Within DFT (PBEsol), CoRu8Nb2Ta (Cm, #8) is found to have a density of states within about 0.4 eV of the Fermi level of 1.122 states/eV per atom. TiTa5Al2 (P-4m2) was studied in r2SCAN meta-GGA, where its volume equals 17 Å³/atom. Al4Ni2CoPt (Amm2, #38) was studied in HSE06 hybrid DFT, where its magnetic moment equals 0.2 μB/atom. Within DFT (PBEsol), PtCu3 (Pmm2) (-3% uniaxial strain along [010]) is found to have a reflectance at 589 nm of 65.65 %, a refractive index at 589 nm of 2.189, an extinction coefficient at 589 nm of 3.914, a refractive index at 193 nm of 1.275 and an extinction coefficient at 193 nm of 1.692. Within HSE06 hybrid DFT, LiMg7 (P-6m2, #187) (remark: doubtful: it includes the strain energy of another functional's geometry) is found to have a formation energy of 0.0 eV/atom. Within r2SCAN meta-GGA, ε-InAu3 ([010]–[100] shear strain: +1.5%) is found to have a calculated band gap of 0.0 eV. Within DFT (PBEsol), ZnPd4O8 (R-3m, #166) is found to have a volume of 12 Å³/atom. Within DFT (PBEsol), Al7Cu2Pt5 (Cmmm, #65) ((001) biaxial strain, ε = -1.6%) is found to have a density of states within about 0.4 eV of the Fermi level of 0.246 states/eV per atom and a mean in-plane stress, positive in tension of -2.873 GPa. Within DFT (PBEsol), IrLa2O5 (I4/m, #87) ((100) biaxial strain, ε = +1.6%) is found to have a calculated band gap of 0.0 eV. double perovskite PtCoLa2O6 (FM) was studied in DFT (PBEsol), where its largest spin moment on one atom equals 2.382 μB. Measurements on PtCoLa2O6 (monoclinic double perovskite, P21/c) find an ordered moment of 2.8 μB (for Co, 12 K, neutron powder diffraction). Nb2Cr2C3 (C2/m, #12) was studied in DFT (PBEsol), where its volume equals 11 Å³/atom. Sc3MoHf3N8 (R-3m) was studied in DFT (PBEsol), where its density equals 8.376 g/cm³, its mean distance to the nearest neighbour equals 2.159 Å, its lattice constant a equals 6.257 Å, its lattice constant c equals 15.41 Å and its mean distance from the Mo site to its 6 nearest neighbours equals 2.101 Å.